Q: What does HSE06 give for KTaN<sub>2</sub> in Fd-3m?
A: The onset of strong absorption (10 per μm) is 3.209 eV, the reflectance at 589 nm is 17.12 %, the refractive index at 589 nm is 2.412, the extinction coefficient at 589 nm is 0.000, the refractive index at 193 nm is 1.791 and the extinction coefficient at 193 nm is 0.835.

Task: estimate the MS2 result for Cs<sub>2</sub>KRhF<sub>6</sub> in Fm-3m.
Answer: energy of formation -2.4 eV per atom

Task: estimate the HSE06 result for Na2SnBrI3 in I4mm (at 6 GPa).
Answer: theoretical band gap 0.3 eV

Task: estimate the r²SCAN+SOC result for LaPdSi<sub>2</sub> in Cmcm.
Answer: volume 20 Å³ per atom

Task: estimate the MGGAC result for AuAgS4 in P2/c (+3% biaxial strain in the (001) plane).
Answer: theoretical band gap 0.9 eV

Task: estimate the SevenNet-0 (machine-learned potential) result for ScTiHf<sub>2</sub>Pd<sub>12</sub> in I4/mmm (-0.5% uniaxial strain along [100]).
Answer: energy relative to the unstrained cell 0.157 meV/atom and uniaxial stress, positive in tension -0.639 GPa

Task: estimate the r²SCAN-L result for CaPdO<sub>3</sub> in P6<sub>3</sub>/mmc (at 4 GPa).
Answer: theoretical band gap 1.3 eV

Q: What does LDA give for Hf2ZrCo3 in P4/mmm (remark: doubtful)?
A: The net moment is 0.0 μB per atom.

Task: estimate the SCAN result for LaYRh<sub>2</sub>In<sub>4</sub> in C2/m (at 4.5 GPa).
Answer: theoretical band gap 0.0 eV

Task: estimate the PBEsol result for MgLa<sub>2</sub>HfO<sub>6</sub> in R3.
Answer: density 7.458 g/cm³, mean distance to the nearest neighbour 2.117 Å, lattice constant a 5.701 Å, lattice constant c 13.68 Å and mean distance from the La site to its 6 nearest neighbours 2.561 Å

Q: What does PBEsol give for YTaN2O in Pmc21?
A: The hole mass (harmonic mean over directions) is 0.890 m_e.

Task: estimate the r2SCAN result for Ti<sub>6</sub>CoNi in P-6m2.
Answer: reflectance at 589 nm 52.61 %, refractive index at 589 nm 3.716, extinction coefficient at 589 nm 3.020, refractive index at 193 nm 0.872 and extinction coefficient at 193 nm 1.949

Q: What does PBEsol give for ZnLuAlSe<sub>4</sub> in I-4 (at 2 GPa)?
A: The lattice constant a is 6.434 Å, the lattice constant c is 7.540 Å, the density is 6.206 g/cm³, the mean distance to the nearest neighbour is 2.446 Å, the shortest distance from Se to its first shell of neighbours is 2.385 Å and the longest distance from Se to its first shell of neighbours is 2.797 Å.

Q: What does r2SCAN give for AuTaCl<sub>6</sub> in R-3?
A: The density is 4.976 g/cm³, the mean distance to the nearest neighbour is 2.408 Å, the lattice constant a is 6.280 Å, the lattice constant c is 17.31 Å and the mean distance from the Cl site to its first shell of neighbours is 2.364 Å.

Task: estimate the r2SCAN result for Y<sub>2</sub>CoAgO<sub>6</sub> in R-3.
Answer: volume 12 Å³ per atom

Task: estimate the rSCAN result for Pb in Pm-3n (remark: doubtful: the k-mesh, or the interpolation on it, may be too coarse).
Answer: density of states within about 0.2 eV of the Fermi level 0.626 states/eV per atom

In the lab, FeB (Pnma) shows a volume of 8.23 Å³/atom (300 K, diffraction).
Q: What does LDA give for FeB in Pnma (spins parallel)?
A: The volume is 8 Å³ per atom.

Task: estimate the HSE06 result for ScCuO<sub>3</sub> in Pbcm.
Answer: theoretical band gap 2.4 eV

Experiment gives unstrained MnCoGe (Pnma) an ordered moment of 3.54 μB (for Mn, 1.2 K, neutron powder diffraction).
Task: estimate the SOGGA result for TiNiSi-type MnCoGe (+2.25% shear strain between [100] and [001]).
Answer: density of states within about 0.4 eV of the Fermi level 0.630 states/eV per atom, spin polarisation near the Fermi level -30.14 % and largest spin moment on one atom 3.036 μB

Task: estimate the PBEsol+DMFT result for C<sub>10</sub>H<sub>8</sub>Br<sub>2</sub>I<sub>2</sub>N<sub>2</sub>Pd in P-1.
Answer: largest lasting moment of a d shell in the paramagnet 0.000 μB and largest instantaneous moment of a d shell 0.815 μB

In the lab, Mg3V2O8 (Cmce) shows an optical gap of 3.85 eV (fundamental absorption boundary, optical absorption).
Task: estimate the MS-PBEl result for Mg<sub>3</sub>V<sub>2</sub>O<sub>8</sub> in Cmce.
Answer: theoretical smallest direct gap 3.617 eV

Q: What does PBEsol give for USb<sub>2</sub> in P4/nmm (+1.5% uniaxial strain along [100], other dimensions held)?
A: The reflectance at 589 nm is 54.76 %, the refractive index at 589 nm is 3.479, the extinction coefficient at 589 nm is 3.271, the refractive index at 193 nm is 1.274 and the extinction coefficient at 193 nm is 2.725.

Task: estimate the WC result for HfTa<sub>3</sub>C<sub>4</sub> in C2/m.
Answer: density of states within about 0.2 eV of the Fermi level 0.294 states/eV per atom

Q: What does GW (G0W0 from PBEsol) give for LiScZr2O6 in R3?
A: The theoretical band gap is 6.3 eV.